According to HSE06, F6 In2 Mn1 in P-1 has a calculated E_gap of 3.6 eV. As measured, Se0.5Te0.5 (alloy, P3121) has an optical gap of 0.75 eV (approximate, nominal composition, optical absorption). According to HSE06, Se1 Te1 in P1 has a calculated E_gap of 0.7 eV. As measured, Mg1 O4 Zn3 (alloy, P63mc) has a band gap of 3.83 eV (film, optical absorption). According to DD-RSH-CAM with spin-orbit coupling, Mg1 O4 Zn3 in Cm has a calculated E_gap of 4.8 eV. According to HSE06, F6 Ni1 Os1 in R-3 has a calculated E_gap of 2.2 eV. In the lab, Cu1 Ga1 S1 Se1 (I-42d) shows an optical gap of 1.92 eV (temperature not clearly stated, probably 77 K, absorption). At the HSE06 level, Cu1 Ga1 S1 Se1 in Pmm2 shows a calculated E_gap of 1.3 eV. According to HSE06, Cu4 Mn1 Se4 in I-42m has a calculated E_gap of 0.0 eV. At the r²SCAN level, Ti3Nb2Mo in P21/m shows a calculated E_gap of 0.0 eV. At the HSE06 level, Cs2Te3 in Cmc21 shows a calculated E_gap of 1.2 eV.